Crystal; Symmetry; Case; Theory; Remark; Result; measured
orthorhombic ScTaIn2As2; F222, orthorhombic; +0.75% isotropic strain within the (001) plane; SevenNet-l3i5 (machine-learned potential); -; "energy relative to the unstrained cell 1.027 meV/atom; mean in-plane stress, positive in tension 1.102 GPa"; -
trigonal Sc2S2Se; P-3m1, trigonal; -; LDA; -; calculated smallest direct gap 1.479 eV; -
m-HfO2; -; -; SevenNet-0 (machine-learned potential); -; bulk modulus 169 GPa; bulk modulus 195 GPa (X-ray diffraction under pressure)
Li5AgCl6; C2/m; -2% biaxial strain in the (010) plane; PET-OMAD-S+D3(BJ) (machine-learned potential); -; "energy relative to the unstrained cell 3.457 meV/atom; mean in-plane stress, positive in tension -1.739 GPa"; -
orthorhombic ordered In0.25Ga0.5Al0.25Sb; Pmm2, orthorhombic; -; PET-OMAD-S (machine-learned potential); -; lowest optical phonon at the zone centre (negative if imaginary) 39.80 cm⁻¹; -
CdMg4S4Te; R3m; -; MACE-MPA-0 (machine-learned potential); -; bulk modulus 47 GPa; -
tetragonal ordered Sn0.5Ge0.5; I-4m2, tetragonal; at a pressure of 6 GPa; PBEsol+SOC; -; calculated band gap 0.00 eV; -
tetragonal ordered W0.5Mo0.5O3; P4cc, tetragonal; -1% isotropic strain within the (110) plane; revPBE; doubtful; hole mass (harmonic mean over directions) 1.805 m_e; -